When Nb₃CN₂ (Pmmn, #59) (-3% biaxial strain in the (001) plane) is calculated with SCAN, the density of states within about 0.4 eV of the Fermi level is 0.431 states/eV per atom, the energy relative to the unstrained cell is 33.29 meV/atom and the mean in-plane stress, positive in tension is -16.46 GPa.
We ran rSCAN on In₂Al₄PAs₅ (P3m1, #156) (+3.6% shear strain between [1-100] and [11-20]) and found that its density of states within about 0.4 eV of the Fermi level is 0.254 states/eV per atom.
We ran DFT-PBE on orthorhombic LaBa₂Cu₃O₇ (remark: doubtful) and found that its density of states within about 0.4 eV of the Fermi level is 0.336 states/eV per atom.
When Sn₂Ge₃Si₇ (Cm, #8) (-1.5% uniaxial strain along [001]) is calculated with DFT (LDA), the density of states within about 0.4 eV of the Fermi level is 0.159 states/eV per atom.
When the tantalum tungsten molybdenum arsenide TaWMo₂As₄ (Pmm2, #25) is calculated with DFT-PBEsol, the density of states within about 0.4 eV of the Fermi level is 0.522 states/eV per atom.
We ran BLYP on RhAl5 (R-3c) and found that its density of states within about 0.4 eV of the Fermi level is 0.437 states/eV per atom.
When intermetallic Mn₂CuAuIn₈ (P422, #89) (+1% uniaxial strain along [110]) is calculated with DFT-PBE, the density of states within about 0.4 eV of the Fermi level is 0.547 states/eV per atom, the spin polarisation near the Fermi level is 1.75 %, the largest spin moment on one atom is 3.392 μB, the energy relative to the unstrained cell is 0.364 meV/atom and the uniaxial stress, positive in tension is 0.668 GPa.
We ran DFT (LDA) on intermetallic MnCoPd₂ (Pmmm, #47) and found that its density of states within about 0.4 eV of the Fermi level is 1.129 states/eV per atom and its largest spin moment on one atom is 3.281 μB.
When Zr₆CN₅ (C2/m, #12) (on the lattice of Ti6CN5) is calculated with optB88-vdW, the density of states within about 0.4 eV of the Fermi level is 0.221 states/eV per atom.
When intermetallic Pd₁₂ZnAl₃ (P4/mmm, #123) is calculated with DFT-PBE (remark: doubtful), the density of states within about 0.4 eV of the Fermi level is 0.737 states/eV per atom.
When intermetallic Be₂Pd₃ (Fmmm, #69) is calculated with DFT-r2SCAN (remark: doubtful: the average over energy may be far from the value at the Fermi level itself, and can even change the other way), the density of states within about 0.4 eV of the Fermi level is 0.264 states/eV per atom.
We ran DFT-PBE on the chromium molybdenum nitride CrMoN₂ (P3̄m1, #164) and found that its density of states within about 0.4 eV of the Fermi level is 0.636 states/eV per atom, its spin polarisation near the Fermi level is -0.57 % and its largest spin moment on one atom is 0.620 μB.
We ran DFT-PBE on Ti5HfCN5 (Cm) and found that its density of states within about 0.4 eV of the Fermi level is 0.365 states/eV per atom.
We ran PW91 on pyrite PdSe₂ (-3% uniaxial strain along [111]) and found that its density of states within about 0.4 eV of the Fermi level is 0.564 states/eV per atom.
We ran WC on Pd5Pb3 (Pbam) and found that its density of states within about 0.4 eV of the Fermi level is 0.484 states/eV per atom.
We ran vdW-DF-C09 on the barium lanthanum copper oxide Ba₂La₂CuO₆ (I4/mmm, #139) (remark: doubtful) and found that its density of states within about 0.4 eV of the Fermi level is 0.099 states/eV per atom.
We ran AM05+U on the titanium vanadium niobium oxide TiV₂NbO₈ (Pmmm, #47) (at 20 GPa) and found that its density of states within about 0.4 eV of the Fermi level is 0.193 states/eV per atom, its spin polarisation near the Fermi level is 72.43 % and its largest spin moment on one atom is 1.336 μB.
We ran DFT-PBE on SrCaNi5Zn5 (Cmm2) (+3% uniaxial strain along [100]) and found that its density of states within about 0.4 eV of the Fermi level is 0.593 states/eV per atom, its energy relative to the unstrained cell is 3.839 meV/atom and its uniaxial stress, positive in tension is 2.639 GPa.
We ran DFT (LDA) on TaRu3 (R-3m) and found that its density of states within about 0.4 eV of the Fermi level is 1.114 states/eV per atom.
When delta-MoN (P6₃mc, #186) (+1.5% biaxial strain in the (0001) plane, other dimensions held) is calculated with DFT-PBEsol, the density of states within about 0.4 eV of the Fermi level is 0.397 states/eV per atom, the energy relative to the unstrained cell is 9.630 meV/atom and the mean in-plane stress, positive in tension is 11.02 GPa.
When intermetallic Pd₂Ni₃ (C2/m, #12) (no spin) is calculated with DFT-r2SCAN (remark: doubtful), the density of states within about 0.4 eV of the Fermi level is 1.810 states/eV per atom.
When Ta3NbS10 (P4mm) (at 2 GPa) is calculated with PW91, the density of states within about 0.4 eV of the Fermi level is 0.428 states/eV per atom.
When YPd₃N₂I₂ (Cc, #9) (-4.5% biaxial strain in the (001) plane, other dimensions held) is calculated with vdW-DF-C09, the density of states within about 0.4 eV of the Fermi level is 0.449 states/eV per atom.
We ran DFT-PBEsol on the titanium ruthenium palladium silicide TiRuPd₂Si₈ (P2/m, #10) (at 4 GPa) and found that its density of states within about 0.4 eV of the Fermi level is 0.397 states/eV per atom.
When ordered TiSi₀.₅Ge₁.₅ (C222, #21) is calculated with DFT-r2SCAN, the density of states within about 0.4 eV of the Fermi level is 0.335 states/eV per atom and the energy relative to the C2 order is -2.962 meV/atom.
We ran DFT-PBE on the tantalum niobium nitride Ta₂NbN₃ (P3̄m1, #164) and found that its density of states within about 0.4 eV of the Fermi level is 0.270 states/eV per atom.
We ran DFT-r2SCAN on the cobalt hafnium germanide Co₄Hf₄Ge₇ (I4/mmm, #139) (-1% biaxial strain in the (001) plane) (remark: doubtful: the average over energy may be far from the value at the Fermi level itself, and can even change the other way) and found that its density of states within about 0.4 eV of the Fermi level is 0.513 states/eV per atom.
When fcc Ni (spins ferromagnetic) is calculated with MS2, the density of states within about 0.4 eV of the Fermi level is 1.031 states/eV per atom, the spin polarisation near the Fermi level is -70.81 % and the largest spin moment on one atom is 0.865 μB. In the lab, Ni (Fm-3m) shows an ordered moment of 0.62 μB (for Ni, neutron scattering).
When Ge₂C (P3m1, #156) (at 2 GPa) is calculated with DFT-PBEsol, the density of states within about 0.4 eV of the Fermi level is 0.149 states/eV per atom.
When NaNbOH₃ (P1̄, #2) is calculated with DFT-PBEsol, the density of states within about 0.4 eV of the Fermi level is 0.173 states/eV per atom.
When ordered CoAs₀.₅Sb₀.₅ (Cm, #8) is calculated with LAK, the density of states within about 0.4 eV of the Fermi level is 0.575 states/eV per atom.
We ran DFT-PBEsol on Sn7S2Se5 (C2/m) (on the lattice of Ge7S2Se5) and found that its density of states within about 0.4 eV of the Fermi level is 0.154 states/eV per atom.